First-principles data

formula, space group, case, theory, remark, result, measured
CsLiZnF4, P4/mmm, P = 8 GPa, PBE+D3, -, conduction-band effective mass 0.53 m0, -
LaYO3, P2_1/m, -, mBJ, doubtful, conduction-band effective mass 6.47 m0, -
GeSSe, -, "two-dimensional structure, cell parameters taken from SnSSe", revPBE, -, theoretical minimum vertical band gap 0.570 eV, -
Li2TaNbO6, C2/m, -, PBE, doubtful: it includes the strain energy of another functional's geometry, formation enthalpy -2.58 eV atom⁻¹, -
CaCO3, Pnma, "ε_biax = +1.6% in the (001) plane, all other strains zero", r²SCAN, -, strain energy per atom 3.018 meV/atom; mean biaxial stress (tension positive) 2.846 GPa, -
ZrHfO4, P-4m2, -, PBEsol, -, formation enthalpy -3.51 eV atom⁻¹, -
Nb2VRe, P2/m, -1% uniaxial strain along [010], LDA (VWN), -, "near-Fermi-level density of states (DOS, window half-width ≈ 0.2 eV) 0.735 states/eV per atom; average Fermi velocity 5.240 10⁵ m/s", -
cubic perovskite YAlO3, Pm-3m, -, r²SCAN, -, atomic volume 10.0 Å³/atom, YAlO3 (P63/mmc): volume = 12.34 Å³/atom (diffraction)